Calculated properties

- chalcopyrite cadmium germanium diarsenide: PBEsol formation energy -0.06 eV/atom; vs expt.: formation enthalpy = -64.8 kJ/mol
- FeVO4 (space group Cmmm): r2SCAN+U maximum local magnetic moment 3.89 μB, volume magnetization μ_0M 0.00 T, energetic preference for ferromagnetism over the lowest-lying alternative ordering -202.2 meV per magnetic atom; vs expt.: FeVO4 (P-1): ordered moment = 4.51 μB (for Fe, the largest of three sites, along the ellipse's major axis, at 2 K, by neutron diffraction)
- HNbSe₂ (space group P6₃/mmc): optB88-vdW magnetic moment 0.00 μ_B/atom
- Cs₂MgGe₄ (cesium magnesium germanide) (space group Fddd): r2SCAN theoretical density 3.54 g/cc, energy relative to the most stable decomposition products 92 meV atom⁻¹, E_coh per atom 2.84 eV/atom
- Ba₂Fe₄Cr₂O₁₁ (barium iron chromium oxide) (space group R3): r2SCAN+U formation energy -2.22 eV/atom
- F₂Mn₃O₂ (space group Imma), transition: Curie: r2SCAN+U fit to orders Weiss temperature θ from a fit to spin-configuration energies -381 K
- LaOScSe₂ (space group C2/m): r2SCAN+rVV10 formation energy -2.77 eV/atom
- LuOCl (space group Pmmn): GW (G0W0@r2SCAN) computed band gap E_g 7.30 eV
- NaLiCO3 (space group P-6): r2SCAN cell volume per atom 10.7 A^3/atom; vs expt.: NaLiCO3 (P1): volume = 10.78 Å³/atom (295 K, diffraction)
- Ca₃Gd₂Nb₅N₁₀ (calcium gadolinium niobium nitride) (space group R3̄m): r2SCAN (remark: the magnetic order is undecided) magnetic moment 0.00 μ_B/atom
- Cu₃MoCl₆ (copper molybdenum chloride) (space group R3̄): r2SCAN+rVV10 magnetic moment 0.00 μ_B/atom
- RbPdCrF₆ (rubidium palladium chromium fluoride) (space group Pnma): r2SCAN+U magnetic moment 0.11 μ_B/atom